Calculations on rhombohedral BiSc6O12 [No. 148] with r2SCAN meta-GGA yield a main component Vzz of the EFG tensor at Bi of 17.1 ×10²¹ V/m², an electric field gradient asymmetry η at the bismuth nucleus of 0.00, a magnitude of e²qQ/h at the Bi site of 174 MHz, a highest ν_NQR(Bi) of 29.0 MHz, a main component Vzz of the EFG tensor at Sc of 3.38 ×10²¹ V/m² and an electric field gradient asymmetry η at the scandium nucleus of 0.87.
Calculations on SrCa2YPd [P4/mmm] with r2SCAN meta-GGA yield a main component Vzz of the EFG tensor at Sr of 1.70 ×10²¹ V/m², an electric field gradient asymmetry η at the strontium nucleus of 0.00, a magnitude of e²qQ/h at the Sr site of 12.5 MHz, a highest ν_NQR(Sr) of 2.08 MHz, a main component Vzz of the EFG tensor at Ca of -4.79 ×10²¹ V/m² and an electric field gradient asymmetry η at the calcium nucleus of 0.09.
As measured, RbSn2Br5 (I4/mcm) has an optical gap of 3.2 eV (powder, optical spectroscopy). With HSE06 hybrid DFT, we obtain for RbSn2Br5 [I4/mcm] a calculated band gap of 3.02 eV.
Calculations on KV5Te8 [C2/m] with r2SCAN+rVV10 yield a heat of formation of -0.64 eV per atom.
Calculations on orthorhombic HfZr2Ir3 [No. 71] with r2SCAN meta-GGA yield a partial DOS of Hf 5d states at EF per eV and Hf atom of 0.25, a partial DOS of Zr 4d states at EF per eV and Zr atom of 0.32 and a partial DOS of Ir 5d states at EF per eV and Ir atom of 0.15.
Calculations on tetragonal Pd5Zn2In [No. 139] with r2SCAN meta-GGA yield a magnitude of e²qQ/h at the In site of 22.1 MHz and a highest ν_NQR(In) of 3.68 MHz.
With r2SCAN+rVV10, we obtain for orthorhombic ScSeCl [No. 59] a shortest Sc–Cl distance of 2.50 Å and a shortest Sc–Se distance of 2.68 Å.
With r2SCAN meta-GGA, we obtain for cubic Pt3Sb2S2 [No. 199] a real dielectric function ε1(633 nm) of -2.2 and a dielectric loss factor ε″ at 633 nm wavelength of 16.
With r2SCAN meta-GGA, we obtain for orthorhombic trilithium hexafluoroaluminate a conduction-band density-of-states effective mass of 0.70 m_0, an effective conduction band density of states (300 K) of 1.5e+19 cm⁻³, an energy separation between the two lowest conduction bands of 1.23 eV, a valence-band hole effective mass of 7.5 m_0, a hole density-of-states effective mass of 7.0 m_0 and an effective DOS Nv (T = 300 K) of 4.7e+20 cm⁻³.
Calculations on monoclinic MgCrCl4 [No. 15] with r2SCAN+U+rVV10 yield a hole eff. mass (b direction) of 5.0 m_0 and a hole effective mass along the c axis of 6.5 m_0.
Calculations on trigonal SrThCu2Si2 [No. 164] with r2SCAN meta-GGA yield a calculated band gap in the presence of spin-orbit coupling of 0.00 eV.
Calculations on Sc2IrAu [P4/mmm] with r2SCAN meta-GGA yield a number of electrons in occupied 3d states per Sc atom of 1.9, an occupied Sc 3d band center relative to the Fermi level of -2.76 eV, a number of electrons in occupied 5d states per Ir atom of 8.1, an occupied Ir 5d band center relative to the Fermi level of -2.78 eV, a number of electrons in occupied 5d states per Au atom of 9.6 and an occupied Au 5d band center relative to the Fermi level of -5.56 eV.
Calculations on orthorhombic Re3Ge7 [No. 63] with r2SCAN meta-GGA yield a calculated band gap of 0.00 eV.
With r2SCAN meta-GGA, we obtain for orthorhombic TaNbZn [No. 65] a worst-axis resistivity scaling figure of merit ρ0 × λ of 16.2 ×10⁻¹⁶ Ω m².
With r2SCAN meta-GGA, we obtain for Hf3Co2RhGa3 [P-62m] a modulus of rigidity (G) of 64.9 GPa, a modulus of elasticity of 171 GPa, a ν of 0.32, a mass density of 11.4 g cm⁻³, a bulk modulus −V(∂P/∂V) of 157 GPa and a universal anisotropic index of 1.8.
Calculations on LaCoRhAs2 [P4/nmm] with r2SCAN meta-GGA yield a reflection dip wavelength λ_dip of 510 nm and a reflectivity at the dip of 41 %.